## orthorhombic Fe1 Ta6 V1 (Cmmm)
PET-OMat-S (machine-learned potential) results
average volume per atom: 16.7 Å³/atom

## monoclinic ordered CaAuGa₁.₅Al₀.₅ (Cm), +1.2% uniaxial strain along [100]
MACE-MPA-0 (machine-learned potential) results
average volume per atom: 20.2 Å³/atom

## monoclinic C1 Hf1 Mg1 Nb1 (P2/m)
r2SCAN meta-GGA results
average volume per atom: 17.0 Å³/atom

## tetragonal Mg2 O1 S1 (I-42d)
DFT (PBEsol) results
average volume per atom: 16.3 Å³/atom

## tetragonal Co2 Cu3 Pt2 (I4mm)
EAM (force field) results
average volume per atom: 12.3 Å³/atom

## orthorhombic Au5 Mg3 Pd1 Zn3 (Imm2), +1% uniaxial strain along [100]
HSE06 hybrid DFT results
average volume per atom: 16.4 Å³/atom

## Sr2SO (Pmma)
MACE-MPA-0 (machine-learned potential) results
average volume per atom: 22.5 Å³/atom

## cubic Cu1 Nb4 Te8 (F-43m)
DFT (PBEsol) results
average volume per atom: 25.4 Å³/atom

## trigonal As3 Sc2 Ti1 (P-3m1)
DFT (PBEsol) results
average volume per atom: 18.7 Å³/atom

## orthorhombic ordered Sn₀.₂₅Ge₀.₁₂₅Si₀.₆₂₅ (Cmm2)
DFT (PBEsol) results
average volume per atom: 23.6 Å³/atom

## tetragonal Ga1 Pd5 Zr1 (P4/mmm), +1% uniaxial strain along [001]
DFT (PBEsol) results
average volume per atom: 15.8 Å³/atom

## triclinic Br6 Ga1 K1 (P1), -3% uniaxial strain along [001]
DFT (PBEsol) results
average volume per atom: 36.7 Å³/atom

## orthorhombic Rh3 Zn1 (Imm2)
DFT-LDA results
average volume per atom: 13.2 Å³/atom

## orthorhombic O5 Ta2 (Pbam), -1% uniaxial strain along [100]
r2SCAN meta-GGA results
average volume per atom: 17.2 Å³/atom
observed: unstrained O5 Ta2 (Pmmm): volume = 12.73 Å³/atom (diffraction)

## rhombohedral KNbO₃ (R3m)
MACE-MPA-0 (machine-learned potential) results
average volume per atom: 13.7 Å³/atom
observed: KNbO3 (P4mm): volume = 12.98 Å³/atom (diffraction)

## orthorhombic Ni1 Pt1 (Amm2), -0.5% uniaxial strain along [001]
r2SCAN meta-GGA results
average volume per atom: 13.3 Å³/atom